Calculated properties

| crystal | symmetry | functional | result | measured |
|---|---|---|---|---|
| tetragonal tungsten disilicide | I4/mmm, tetragonal | r2SCAN | D_calc 9.90 g/cm³; energy above the convex hull of competing phases -101 meV per atom; cohesive energy 6.08 eV atom⁻¹; total density of states (TDOS) at E_F 0.06 per eV per atom | density = 9.8 g/cm³ |
| lead iodide | Fm3̄m, cubic | DD-r2SCANH with spin-orbit coupling | difference between the lowest direct and fundamental band gaps (E_dir − E_g) in DD-r2SCANH 0.84 eV | - |
| L12 YPt₃ | - | r2SCAN+rVV10 | average volume per atom 17 Å^3/atom | volume = 16.93 Å³/atom (diffraction) |
| Tl2SnTe5 | I4/mcm | HSE06 | theoretical minimum direct band gap 0.32 eV | - |
| ZrTiAs | I4/mmm, tetragonal | PBEsol | ρ_ph(300 K) along the most conductive axis 15.67 μΩ-cm; resistivity anisotropy ρ_max/ρ_min 3.81; electrical resistivity of a square nanowire 8 nm wide at 300 K 32.6 μΩ-cm | - |
| LiAlGeSe₄ | I4̄, tetragonal | r2SCAN+rVV10 | enthalpy of formation -0.8 eV atom⁻¹ | - |
| BaMg₂Ag₄Ge₂ | P4/mmm, tetragonal | PBEsol | enthalpy of formation -0.3 eV atom⁻¹ | - |
| Nb₁₂AlSiSb₂ | Fm3̄, cubic | r2SCAN | Allen-Dynes logarithmic average frequency ω_ln calculated with the r2SCAN functional 17.7 meV; London magnetic penetration depth of the defect-free crystal from r2SCAN 106 nm; intrinsic coherence length ξ_0 from r²SCAN 7 nm; Fermi-surface variation of the superconducting energy gap Δ calculated with r2SCAN 35 %; r2SCAN product λ⟨ω²⟩ of EPC constant and mean square phonon frequency 454 meV² | - |
| trifluorosilanol | C222₁, orthorhombic | r2SCAN+rVV10 | net spin moment 0.0 μB per atom | - |
| Y₂Ag | I4/mcm, tetragonal | r2SCAN+rVV10 | net spin moment 0.4 μB per atom | - |
| LiAs | P3221 | r2SCAN+D4 | net spin moment 0.0 μB per atom | - |
| Be₂SbN₃ | Cmc2₁, orthorhombic | HSE06 | theoretical bandgap energy 3.3 eV | - |